DFT results

Formula  Space group  System  Functional  Remark  Result  expt.
(100)-oriented tetragonal VNbBi2O8 surface  I-4m2  7.4 Å thick layer  r2SCAN  -  average nearest-neighbor distance ⟨dNN⟩ 1.856 Å; slab thickness d between the centres of the outermost atoms 6.282 Å; shortest interatomic distance 1.659 Å  -
wurtzite InP  P63mc  (10-10) surface, 7.1 Å film  PET-OMAD-S (machine-learned potential)  -  surface energy γ 0.6 J m-2  InP (F-43m): surface energy = 0.86 J/m² (single crystal, (110) face, indentation bend fracture)
monoclinic In6Te2Se3S  Cm  ultrathin sheet, layer number N = 1  r²SCAN+D3(BJ)  -  CBM depth below vacuum 4.1 eV  -
Sn2Pb3Ge3Te2Se6  Cm  -  LDA  -  hole effective mass (harmonic mean over directions) 0.458 m0  -
monoclinic SnZrS4  P2/m  ultrathin sheet, layer number N = 1  r²SCAN+D3(BJ)  -  average nearest-neighbor distance ⟨dNN⟩ 2.556 Å; thickness between the outermost atoms 2.917 Å; unit-cell edge length a 3.656 Å; b 6.412 Å  -
monoclinic NbTaO5  P21/m  oxygen-site phosphorus (next to 1 Nb and 1 Ta), substituted fraction x = 1/20  r2SCAN  -  net μ_spin per cell 1 μ_B; maximum atom-resolved spin moment 0.429 μ_B  -
monoclinic BiNa3O4  P2/c  bismuth-site germanium, substituted fraction x = 1/4  HSE06  -  computed energy of the lowest unoccupied state relative to the highest occupied state 2.266 eV; net μ_spin per cell 1 μ_B; maximum atom-resolved spin moment 0.425 μ_B  -
Ni3Sn  Pmmn  (100) surface, 8.4 Å film  PBEsol  -  work function Φ 4.8 eV  -
(100)-oriented orthorhombic platinum monosilicide surface  -  11.1 Å thick layer  revPBE  doubtful: it includes the strain energy of another functional's geometry  surface energy γ 1.4 J m-2  -
trigonal MoWN2  P3m1  nitrogen-site chlorine (site 3 of 4), substituted fraction x = 1/16  PBEsol  -  unit-cell edge length a 2.855 Å; lattice parameter c 11.54 Å; mean dopant-site bond length (CN = 6) 2.316 Å; change in cell volume per atom 2.841 %  -
(100)-oriented ferroelectric orthorhombic hafnium(IV) oxide surface  -  7.9 Å thick layer  PBE  -  average nearest-neighbor distance ⟨dNN⟩ 2.009 Å; slab thickness d between the centres of the outermost atoms 7.401 Å; shortest interatomic distance 1.975 Å  -
rhombohedral AlInMgO4  R3m  neutral interstitial oxygen, 28-atom simulation cell, with respect to the elemental phases  MACE-MPA-0 (machine-learned potential)  -  E_form 1.5 eV  -
Ni2GeSi  -  (100) slab, thickness t ≈ 9 Å  PBE+rVV10L  -  computed bandgap 0.0 eV  -
C  Fd-3m  neutral Li interstitial, 32-atom cell, from the pure elements  LDA  doubtful: it includes the strain energy of another functional's geometry  E_form 7.8 eV  -
orthorhombic Zn4Se2STe  Pmm2  -  PBE  -  electron effective mass 0.10 m0  -
TiMoN2  P3m1  In substituting for Mo (site 2 of 2), 1 in 8  LDA  -  density of states within about 0.4 eV of the Fermi energy 0.517 states/eV per atom  -
wurtzite CdTe  P63mc  (10-10) surface, 8.1 Å film  HSE06@PBE  -  CBM depth below vacuum 3.8 eV  CdTe (F-43m): electron affinity = 4.28 eV (p-type)
trigonal AlScN2  P-3m1  scandium-site tin (site 1 of 2), substituted fraction x = 1/12  r²SCAN+rVV10  -  ΔE_sub 5.5 eV  -
SnGeSiN4  -  (100) slab, ~14 Å thick, indexed on the ordered crystal's axes  PBEsol  -  CBM depth below vacuum 4.9 eV  -
(001)-oriented orthorhombic PtTiSi surface  Pnma  3.7 Å thick layer  PBE  -  work function Φ 3.9 eV  -
Re2HfS3Se3  -  ultrathin sheet  PBEsol  doubtful: the cell and its end members may not have kept one structure  alloy formation energy referenced to the corresponding HfSSe and ReSSe sheets -219.8 meV atom⁻¹  -
rhombohedral ZrHfN2Cl2  R3m  ultrathin sheet, thickness of 3 layers  PBE+D3(BJ)  -  cleaving energy 0.3 J m-2  -
indium(II) sulfide (InS)  -  ultrathin sheet  HSE06@PBE  -  VBM depth below vacuum 6.9 eV  -
tetragonal SnPbO2  P4mm  -  rev-vdW-DF2  -  unit-cell edge length a 3.921 Å; lattice parameter c 4.937 Å; ρ 7.831 g/cm³; average nearest-neighbor distance ⟨dNN⟩ 2.259 Å; average interlayer spacing 4.937 Å  -
cubic boron monoarsenide  -  -  PBEsol  -  mean atomic volume 14 Å^3/atom  volume = 13.63 Å³/atom (diffraction)
trigonal PtTiSe4  P-3m1  titanium-site tantalum, substituted fraction x = 1/4  PBE  doubtful: it includes the strain energy of another functional's geometry  ΔE_sub 1.0 eV  -
monoclinic Sn4S5Se2Te  Cm  -  HSE06  -  computed bandgap 0.8 eV  -
(11-20)-oriented rhombohedral Al4CoRu surface  R-3m  8.1 Å thick layer  PBE  doubtful: it includes the strain energy of another functional's geometry  surface energy γ 1.5 J m-2  -
cubic Sn3SiGe4  P-43m  -  r2SCAN  -  heat of formation 0.1 eV atom⁻¹  -
cubic IrNb3  Pm-3n  neutral antisite niobium on the iridium sublattice, 32-atom supercell, Nb-rich conditions  PBEsol  doubtful  E_form 0.2 eV  -
monoclinic metallic silver (Ag)  C2/m  (100) slab, 7.3 Å thick layer  SCC-DFTB (tight binding)  -  surface energy γ 1.3 J m-2  Ag (Fm-3m): mean surface energy = 1.14 J/m² (crystal-vapor)
rhombohedral CoRh  R-3m  -  PBE  -  magnetization M 1.1 μ_B/atom  -